Calculated properties

[PET-OMAD-S (machine-learned potential)] NbTaW2 in P4/mmm, no. 123: elastic constant C44 = 59.98 GPa, polycrystalline Poisson's ratio ν (Hill average) = 0.377, polycrystalline longitudinal sound velocity = 4.349 km s⁻¹, isotropic aggregate VS = 1.933 km s⁻¹, elastic Debye temperature θD = 255.0 K
[DFT (PBEsol)] Sr3CaS4 in Pm-3m, no. 221: electron effective mass = 0.40 m0
[r2SCAN meta-GGA] hcp Zn in P63/mmc, at 15 GPa: resistivity–mean free path product in the basal plane = 11.11 10⁻¹⁶ Ω m², ρ0λ along c = 6.325 10⁻¹⁶ Ω m²
[r2SCAN meta-GGA] Mo3Ag in Pm-3m, no. 221: elastic constant C44 = 159.6 GPa, polycrystalline Poisson's ratio ν (Hill average) = 0.327, polycrystalline longitudinal sound velocity = 5.855 km s⁻¹, isotropic aggregate VS = 2.970 km s⁻¹, elastic Debye temperature θD = 395.9 K
[r2SCAN meta-GGA] K3LiBr4 in Pm-3m, no. 221: volume per atom = 33.2 Å^3/atom
[DFT (PBEsol)] IrRhAl2 in P4/mmm, no. 123, 2/2 superlattice: room-temperature resistivity = 4.9 micro-ohm cm
[BLYP] elemental rhodium (Rh): volume per atom = 14.9 Å^3/atom [observed: volume = 13.75 Å³/atom (diffraction)]
[DFT (PBEsol)] La2Bi in I4/mmm, no. 139 (remark: without LO-TO splitting): highest-frequency Γ mode without LO–TO splitting = 118 cm-1